Computed values

CdPtF6 in R-3; DFT (PBEsol); average volume per atom: 14.0 Å^3/atom; vs observed: volume = 13.82 Å³/atom (diffraction)
MgGa2Se2Te2 in P1; PET-OMat-S (machine-learned potential); average volume per atom: 29.9 Å^3/atom